RuIrSi2, (110) surface slab, ≈15-Å-thick layer by PBEsol → computed band-gap energy 0.00 eV
HfZr3Ni7Ge6 (space group R-3m) by SevenNet-l3i5 (machine-learned potential) → energy of mixing ΔE_mix (reference states: Hf4Ni7Ge6 and Zr4Ni7Ge6, both in space group Im-3m) -0.709 meV per atom
ordered In0.5Ga0.5ScO3 (space group R3) by PBE → hole eff. mass (directional harmonic avg.) 1.814 m0
BiSb3Se3Te3 (space group Cm) by HSEsol (remark: doubtful: it includes the strain energy of another functional's geometry) → energy of mixing ΔE_mix (reference states: Sb4Se3Te3 and Bi4Se3Te3, both in space group C2/m) -0.729 meV per atom
Si2GeN4 (space group P2_1/m) by HSE06@PBE → computed largest gap near EF 5.003 eV, computed E_LUMO − E_HOMO 5.003 eV
GaAl3O6 (space group R3), neutral Al vacancy (site 3 of 3), 40-atom cell by PBEsol (remark: doubtful) → total spin moment per cell 3 μ_B, highest spin magnetic moment among all atomic sites 0.349 μ_B
Hf3S4Se2 (space group C2/m), 2D form, 1-layer by PBE+D3(BJ) → ionization energy 5.83 eV
D019 Ni3Sn(0001) surface, 10.5 Å thick layer by PBE (remark: doubtful) → average DOS within approximately ±0.2 eV of the Fermi level 0.838 states/eV per atom
ordered Hf0.6Zr0.4N (space group Immm) by PBEsol → average DOS within approximately ±0.4 eV of the Fermi level 0.306 states/eV per atom
B1 GaN by PBEsol → cell parameter a 4.222 angstrom, theoretical density 7.390 g/cm³, average distance from each atom to its closest neighbor 2.111 angstrom, average distance from Ga to its 6 nearest neighbors 2.111 angstrom [experiment: GaN (P63mc): density = 6.15 g/cm³ (298 K)]
Ge(101) surface (space group I4/mmm), H-capped slab of thickness 10.3 Å by LDA → ionization energy 4.48 eV
SiO2 (space group P1), neutral oxygen vacancy defect (Vac_O) (site 4 of 8), periodic cell with 24 atoms by PBEsol → average nearest-neighbor outward relaxation at the defect site -0.211 angstrom, maximum change in position of a host atom 0.402 angstrom
SrAuSi3 (space group I4mm), neutral antisite silicon on the gold sublattice (Si_Au), relative to the pure elements, supercell of 25 atoms by r2SCAN (remark: doubtful) → defect formation energy 1.64 eV
Sr2NbTiO6 (space group P4/mmm), neutral oxygen vacancy defect (Vac_O) (next to 2 Ti), periodic cell with 30 atoms by PBEsol → average DOS within approximately ±0.4 eV of the Fermi level 0.315 states/eV per atom
ordered ZnS0.4Se0.4Te0.2(100) surface (space group Imm2), 6.0 Å thick layer by PBE → ionization energy 5.06 eV
PdNiSi2(010) surface (space group Pmn2_1), 5.4 Å thick layer by PBEsol → average distance from each atom to its closest neighbor 2.328 angstrom, extent of the slab's atomic coordinates along the surface normal 4.236 angstrom, shortest interatomic contact 2.266 angstrom
stannite-type Cu2CdSnSe4, neutral tin vacancy defect (Vac_Sn), periodic cell with 32 atoms by B3LYP (remark: doubtful) → total spin moment per cell 0.250 μ_B, highest spin magnetic moment among all atomic sites 0.022 μ_B
Cd3Br5Cl (space group Cm) by LDA → ΔEf -1.35 eV/atom
Pd3CuSn4 (space group P-3m1) by PBEsol → average DOS within approximately ±0.2 eV of the Fermi level 0.396 states/eV per atom
GaAlO3 (space group R-3) by PBE0@PBE → computed direct band gap 6.356 eV [experiment: GaAlO3 (alloy, R-3c): band gap = 6.45 eV (film, XPS energy-loss onset)]
ordered Sb2S1.5Te1.5 (space group P1) by optB88-vdW (remark: doubtful: the k-points may have missed a band edge, or a crossing of bands) → computed largest gap near EF 0.206 eV, computed E_LUMO − E_HOMO 0.206 eV
ordered MoS1.5Te0.5 (space group P-6m2), antimony dopant on a tellurium site (Sb_Te), substituted fraction x = 1/6 by PBE+D3(BJ) → ΔE_sub 0.48 eV
NbWS4 (space group R3m), tantalum dopant on a niobium site (Ta_Nb), substituted fraction x = 1/4 by vdW-DF-cx → average DOS within approximately ±0.4 eV of the Fermi level 0.348 states/eV per atom
W2MoSi6(100) surface (space group C2/m), 5.9 Å thick layer by rev-vdW-DF2 (remark: doubtful: it includes the strain energy of another functional's geometry) → surface energy 2.65 J/m2
ordered Co2Hf0.5Zr0.5Si2 (space group P4/mmm) by r2SCAN → average DOS within approximately ±0.4 eV of the Fermi level 0.490 states/eV per atom
Li2SbNbO6(010) surface (space group Amm2), 13.3 Å thick layer by PBEsol → ionization energy 7.67 eV
TiWAl6 (space group C2/m) by PW91 → computed band-gap energy 0.00 eV
chalcopyrite MgSnAs2 (space group I-42d) by HSE06@PBE → computed direct band gap 0.963 eV
KTlCl2 (space group P-3m1), (10-10) surface, 7.5 Å film by PBEsol → computed direct band gap 3.690 eV
PbFe2S3 (space group Cmcm) by r2SCAN → magnetic moment per atom 0.76 μB per atom
C15 NbCr2, neutral niobium vacancy defect (Vac_Nb), supercell of 24 atoms, under niobium-rich conditions by r2SCAN → defect formation energy 4.46 eV
Pt3Ag2(001) surface (space group C2/m), 9.0 Å thick layer by PBEsol → electron work function 4.53 eV